Simulation summary

1. TiMo3N4 (space group P-6m2), neutral N vacancy (next to 3 Mo and 3 Ti), 32-atom cell: GGA-PBE density of states within about 0.4 eV of the Fermi level 0.472 states/eV per atom
2. Ga6Te4SeS (space group Cm): r²SCAN+D3(BJ) volume 29 Å³ per atom
3. α-MnTe: r²SCAN density of states within about 0.4 eV of the Fermi level 0.037 states/eV per atom, largest spin moment on one atom 4.317 μB; vs lab value: ordered moment 4.62 μB (for Mn, at 2 K, by neutron diffraction, on a single crystal)
4. La2Ni2In(100) surface (space group P4/mbm), 7.5 Å slab: GGA-PBEsol work function 2.7 eV
5. ordered Al0.75In0.25N(010) surface (space group Cm), 4.8 Å slab: GGA-PBEsol electron affinity 4.1 eV
6. YAl3N4 (space group Cmmm): GGA-PBEsol formation energy -1.3 eV per atom
7. TiO2(B) (space group C2/m), (110) surface, 3.6 Å film: r²SCAN computed smallest direct gap 3.648 eV; vs lab value: bulk TiO2 (anatase, I41/amd): smallest direct gap 3.5 eV
8. ordered Sr0.5Ca0.5TiO3 (space group I-42m), neutral Ca-site vacancy (VCa), supercell size: 40 atoms: GGA-PBEsol (remark: doubtful) net spin moment of the cell 0.200 μB, largest spin moment on one atom 0.014 μB
9. ZrNCl (space group R-3m), sheet, 1 layer: PBE+D3(BJ) computed band gap 1.9 eV; vs lab value: bulk ZrNCl (R-3m): band gap 2.5 eV
10. Mg2CdO3 (space group Immm), (010) surface, 8.9 Å film: HSE06@PBE electron affinity 2.8 eV
11. ordered Cs0.5Rb0.5AuSe(010) surface (space group Amm2), 10.8 Å slab: GGA-PBE mean distance to the nearest neighbour 2.816 Å, distance between the film's outermost nuclei 7.362 Å, shortest distance between two atoms 2.448 Å
12. CdPb(11-20) surface (space group R-3m), 10.1 Å slab: GGA-PBEsol work function 3.9 eV